Calculated properties

PET-OMat-S (machine-learned potential) run on SnSi₄C₂Ge₃ in Cm, -1% uniaxial deformation along [001] finished: average volume per atom = 17 A^3/atom
r²SCAN run on ordered Zr₀.₇₅Hf₀.₂₅O₂ in P4/mmm, at 6 GPa finished: average volume per atom = 11 A^3/atom
GGA-PBEsol run on gamma-In₂Se₃ finished: ΔEf = -0.5 eV/atom [observed: In2Se3 (R3m): formation enthalpy -275.8 kJ/mol (recommended value from an assessment of experiments)]
PET-OMAD-S+D3(BJ) (machine-learned potential) run on NaBiSSe in R3m finished: bulk modulus K = 41 GPa
LDA run on In2GaAl3P6 in P3m1 finished: electron effective mass m* = 0.14 m₀
MACE-MPA-0 (machine-learned potential) run on ScSn₂NbO₆ in P4/mmm finished: lowest ω_opt(Γ) (< 0 if imaginary) = -236.7 cm⁻¹
GGA-PBEsol run on MnCo₃ in P4/mmm, -1% biaxial strain parallel to (001) finished: magnetization M = 2.1 μ_B/atom [observed: unstrained Co0.75Mn0.25 (alloy, Fm-3m): saturation moment per atom 0.5 μB (magnetisation)]
GGA-PBE run on Sn₃Si₂GeSe₁₂ in P1 finished: calculated minimum direct band gap = 1.046 eV
GGA-PBE run on AuAg₂Sn₃ in Fmm2 finished: average volume per atom = 23 A^3/atom
PBE+D3 run on trigonal Se in P3221, -3.6% biaxial strain in the (10-10) plane finished: calculated minimum direct band gap = 0.962 eV [observed: unstrained Se (P3221): smallest direct gap 1.95 eV (at an unstated temperature)]
GFN1-xTB (tight binding) run on CuAu-ordered GaP₀.₅As₀.₅ in P4̄m2, -2% biaxial strain parallel to (001) (remark: without LO-TO splitting) finished: ω_max(Γ) = 305 cm⁻¹
GGA-PBEsol run on CuPt-ordered In2AsSb in R3m, -1.6% biaxial strain in the (11-20) plane finished: energy relative to the unstrained structure = 4.603 meV/atom, average in-plane normal stress (+ tensile, − compressive) = -1.480 GPa
LDA run on CoZrH3 in Cmcm, spins ferromagnetic finished: N(E) within ~0.2 eV of EF = 0.506 states/eV per atom
RPBE run on YMoSi in P4/nmm (remark: without LO-TO splitting) finished: ω_max(Γ) = 330 cm⁻¹
r²SCAN run on HfVNb₂N₄ in P2/m, +0.8% biaxial strain parallel to (100) finished: calculated band gap = 0.0 eV
GGA-PBE run on BaSrTi₂O₆ in I4mm, -1% uniaxial deformation along [100] finished: electron effective mass m* = 0.57 m₀
GGA-PBE run on InGa3As4 in R3m finished: ΔEf = -0.3 eV/atom
GGA-PBEsol run on TaPV2O10 in P4 finished: ΔEf = -2.3 eV/atom
GGA-PBE run on VZr₂NbSi₄ in Pmmm finished: N(E) within ~0.2 eV of EF = 0.544 states/eV per atom
GGA-PBEsol run on ZnAl₂Se₂Te₂ in C2 finished: average volume per atom = 27 A^3/atom
GGA-PBEsol run on Fe₃CoPt₃Ni₅ in Pmmm, sheared by +1.5% between the [001] and [100] axes finished: mean distance to the closest neighbouring atom = 2.497 Å, distance from platinum to the closest atom in its first coordination shell = 2.543 Å, longest Pt bond length in the first coordination shell = 2.687 Å
PBE+D3(BJ) run on Mg2ZnCl6 in C2/m, +2% biaxial strain in the (100) plane finished: calculated minimum direct band gap = 4.743 eV
MACE-MPA-0 (machine-learned potential) run on HfRhGe in P6̄2m, +2% uniaxial deformation along [0001] finished: energy relative to the unstrained structure = 2.799 meV/atom, uniaxial stress (tension positive) = 2.753 GPa
r²SCAN run on InGaPAs in Pm, (100)-plane biaxial strain: +3%, cell clamped out of plane finished: energy relative to the unstrained structure = 21.62 meV/atom, average in-plane normal stress (+ tensile, − compressive) = 4.484 GPa
r²SCAN run on ZrWMo₂N₄ in P2/m, -1.5% uniaxial deformation along [010] finished: longest Mo bond length in the first coordination shell = 2.226 Å, mean lateral strain ε_lat = 0.402 %
LDA run on kesterite-type Cu₂ZnGeSe₄, (100)-plane biaxial strain: -4.5%, cell clamped out of plane finished: mean distance to the closest neighbouring atom = 2.289 Å, distance from germanium to the closest atom in its first coordination shell = 2.336 Å, longest Ge bond length in the first coordination shell = 2.336 Å
rigid-ion Morse (force field) run on ordered Si₀.₅Ge₀.₅O₂ in I4₁md, -2% uniaxial deformation along [001] (remark: without LO-TO splitting) finished: ω_max(Γ) = 1028 cm⁻¹
SevenNet-l3i5 (machine-learned potential) run on α-Si₃N₄ in P31c, +1% biaxial strain parallel to (0001) finished: average volume per atom = 11 A^3/atom [observed: unstrained Si3N4 (P31c): volume 10.49 Å³/atom (diffraction)]
GGA-PBE run on Cs₃Cl₂I in P6̄m2 finished: calculated minimum direct band gap = 3.687 eV
TPSS run on ScTlS₂ in P6₃/mmc, +2.4% biaxial strain parallel to (101̄0) finished: average volume per atom = 24 A^3/atom
GGA-PBEsol run on TlNbO₃ in Pbcm (remark: doubtful) finished: directional harmonic mean hole mass ⟨1/mh*⟩⁻¹ = 1.485 m₀
GGA-PBEsol run on SrMg₂N₂ in P4mm, -1% uniaxial deformation along [100] finished: lowest ω_opt(Γ) (< 0 if imaginary) = 58.82 cm⁻¹, mean electronic dielectric constant ε∞ = 5.677, isotropically averaged refractive index n(λ → ∞) = 2.383